PET-OMAD-S+D3(BJ) (machine-learned potential) predicts that BeCd<sub>4</sub>SeTe<sub>4</sub> in R3m, #160 (remark: without LO-TO splitting) has a highest optical phonon frequency at Γ of 478 1/cm.
DFT-HSE06 gives potassium bismuth disulfide (KBiS<sub>2</sub>) in P-3m1, #164 a calculated electronic band gap of 1.91 eV. Measurements on KBiS2 (R-3m) find a band gap of 1.55 eV (powder, diffuse reflectance).